Calculated properties

r²SCAN predicts that tetragonal CuAgRbS₂ (space group I-4m2) has a total magnetic moment per atom of 0.00 μB/atom.
GGA-PBE gives rhombohedral PbSe (lead(II) selenide) (space group R3m) a theoretical E_gap of 1.40 eV. Measurements on PbSe (Fm-3m) find a band gap of 0.26 eV (295 K, optical absorption edge).